First-principles data

* Li2GeO3 (Cmc21): SCAN calculated minimum direct energy gap 4.38 eV [experiment: optical gap = 6.0 eV]
* SrCu2O2 (I41/amd, No. 141), single point on the r2SCAN geometry: LC-ωPBE calculated minimum direct energy gap 7.73 eV [experiment: optical gap = 3.34 eV (at an unstated temperature, by spectroscopic ellipsometry, on a polycrystal)]
* Ba5Ta4O15 (P-3m1): PBE+D3 a-axis length 5.802 Å, c-axis lattice parameter 11.843 Å [experiment: a = 5.789, c = 11.82 Å (298 K, powder X-ray diffraction)]
* L12 ScPt3: PBE0 a-axis length 3.971 Å [experiment: a = 3.954 Å (diffraction)]
* tetragonal pentatantalum trisilicide: revPBE+D3 E_f -0.76 eV per atom [experiment: formation enthalpy = -334.9 kJ/mol]
* O3-lithium cobalt oxide, based on the r²SCAN + U crystal structure: r²SCAN with spin-orbit coupling calculated E_gap 1.90 eV
* NdAlGe (I41md, No. 109): r²SCANh volume 22.2 Å³ per atom
* thallium gallium telluride (TlGaTe2) (I4/mcm, No. 140): HSE06+D3 calculated minimum direct energy gap 0.67 eV